Simulation summary

α-NaS in P-62m by HSE06 => calculated band gap 2.0 eV
TlLuHgSe3 in Cmcm by rev-vdW-DF2 => formation energy -0.9 eV per atom
La₃GdO₄Cl₄ in Pmm2 by r²SCAN => volume 19 Å³ per atom
Cu₃W₂Cl₉ in P1 by r2SCAN+rVV10 => largest atomic moment 1.22 μB, magnetisation 0.00 T, lead of parallel spins over the best other order -113 meV per magnetic atom
Cs₂MnF₅ in Cmc2₁ by r2SCAN+U+rVV10 (remark: the magnetic order is undecided) => magnetic moment 0.5 μB per atom
CeNpO4 in Fd-3m by r2SCAN+U => largest atomic moment 2.62 μB, magnetisation 0.44 T, lead of parallel spins over the best other order 8 meV per magnetic atom
Cs₂NiBr₆ in Fm-3m by r²SCAN => formation energy -1.2 eV per atom
TlHgInTe₄ in I-4 by r2SCAN+rVV10 => bulk modulus 28 GPa
Pb₃O(OH)₂I₂ in C2/m by r²SCAN => volume 24 Å³ per atom
Tl₂Cd₃Se₄ in Pmc2₁ by a Pourbaix diagram (r2SCAN+rVV10, with tabulated energies of ions and oxides) => largest share of its atoms other than O and H that dissolve or leave as gas at pH 7 from −0.7 to 0.7 V 100 %, volume of the solids with oxygen that it turns into where it is least stable at pH 7 from −0.7 to 0.7 V, over its own 0.0, largest driving force to decompose in water at pH 7 from −0.7 to 0.7 V 0.48 eV per atom
Cd₃Cr₂O₆ in C2/m by r2SCAN+U => calculated least direct gap 1.80 eV
KNi2TeO6 in Ama2 by r2SCAN+rVV10 => calculated band gap 0.6 eV